Calculated properties

Crystal	Space group	System	Functional	Result	lab value
ordered Cd₀.₈Hg₀.₂Te	I4̄, No. 82	+2% biaxial strain in the (001) plane, other dimensions held	Stillinger-Weber (force field)	strain energy per atom 7.793 meV/atom; mean in-plane normal stress in the tension-positive convention 1.771 GPa	-
PbHgSeTe	R3m, No. 160	-	PBEsol	average volume per atom 37.1 Å^3/atom	-
Hf₂ZrSe₄Te₂	P3m1, No. 156	-	r2SCAN+D3(BJ)	E_f -1.36 eV atom⁻¹	-
Hf₃SiO₄	Imm2, No. 44	-	PBE	electronic DOS in a window of about ±0.2 eV centered on the Fermi energy 0.462 states/eV per atom	-
Nd₅Co₁₉B₆	P6/mmm, No. 191	-	PBE	lattice parameter a 5.116 angstrom; c 16.54 angstrom	a = 5.133, c = 16.652 Å (diffraction)
ordered GeS₀.₅Se₀.₅	P2₁/m, No. 11	-	HSE06@PBE	calculated bandgap 1.42 eV	GeS0.5Se0.5 (alloy, Pnma): band gap = 1.38 eV (polarised absorption and photoreflectance)
GeSe₂ (germanium diselenide)	-	2D slab, +1.6% biaxial strain in its plane	PBE	E_vac − E_CBM 5.75 eV	-
HfZr	Cmmm	-	PBE	electronic DOS in a window of about ±0.2 eV centered on the Fermi energy 1.635 states/eV per atom	-
NaGaH₄ (sodium gallium hydride)	P4₂/nmc, No. 137	-	HSE06@PBE	calculated E_g^dir 4.876 eV	-
HfTa₂Nb₂C₅	R3m, No. 160	-	SCAN	calculated bandgap 0.00 eV	-
AgSe₃	Im3̄m, No. 229	-	PET-OMat-S (machine-learned potential)	bulk modulus K 72 GPa	-
Ba₂LaNbO₆	Fm3̄m, No. 225	-	GW (G0W0 from PBE)	calculated bandgap 4.35 eV	-